| formula | symmetry | case | theory | remark | result | lab value |
|---|---|---|---|---|---|---|
| Y2MgSnO6 (yttrium magnesium tin oxide) | #123 | - | MACE-MPA-0 (machine-learned potential) | - | frequency of the lowest Γ-point optical mode (negative values denote imaginary frequencies) -207.8 1/cm | - |
| Ru2Ir2Cu3Al7 | P4mm | -1.2% biaxial strain in the (100) plane | DFT (PBE) | doubtful | energy difference ΔE with respect to the unstrained lattice 3.325 meV atom⁻¹ | - |
| Ho6Co2In intermetallic | #71 | - | DFT (PBE) | - | formation energy -0.28 eV per atom | - |
| LiGaHf2O6 (lithium gallium hafnium oxide) | #123 | fixed LiGaTi2O6 cell | DFT (PBE) | - | density of states within about 0.2 eV of the Fermi energy 0.333 states/eV per atom | - |
| 2H-tungsten diselenide | - | -2% (0001) biaxial strain | PBE+D3(BJ) | - | energy difference ΔE with respect to the unstrained lattice 12.54 meV atom⁻¹; avg. in-plane stress (+ = tension) -5.086 GPa | - |
| LiSr2Ge3 (lithium strontium germanide) | #58 | uniaxial strain ∥ [010]: -3% | MACE-MPA-0 (machine-learned potential) | - | energy difference ΔE with respect to the unstrained lattice 5.014 meV atom⁻¹; σ_uniaxial (tensile > 0) -2.155 GPa | - |
| LiK3Cs2O2Te | #115 | - | DFT (r2SCAN) | - | a-axis length 5.699 Å; c-axis lattice parameter 9.094 Å; ρ 3.090 g/cm³; mean NN distance 2.583 Å | - |
| Sr2Zr2P3Cl3 | Amm2 | at 0.5 GPa | DFT (PBE) | - | maximum distance from P to its first-shell neighbors 2.565 Å; relative change in volume ΔV/V_0 -1.954 % | - |
| Mn3SnC (manganese tin carbide) | #221 | +1% (001) biaxial strain | DFT (PBE) | - | atomic volume 12.0 Å^3/atom | - |
| CdZnO2 | R3m | -0.5% biaxial strain in the (11-20) plane | PBE+D4 | - | atomic volume 14.2 Å^3/atom | - |
| c-zirconia | - | - | DFT (PBE) | - | atomic volume 11.1 Å^3/atom | volume 10.99 Å³/atom (diffraction) |
| MgGeO2 | #99 | - | rev-vdW-DF2 | - | ρ 3.714 g/cm³; mean NN distance 2.031 Å; a-axis length 3.840 Å; c-axis lattice parameter 11.73 Å; ⟨d_NN⟩ (Ge site, 4-fold coordination) 2.142 Å | - |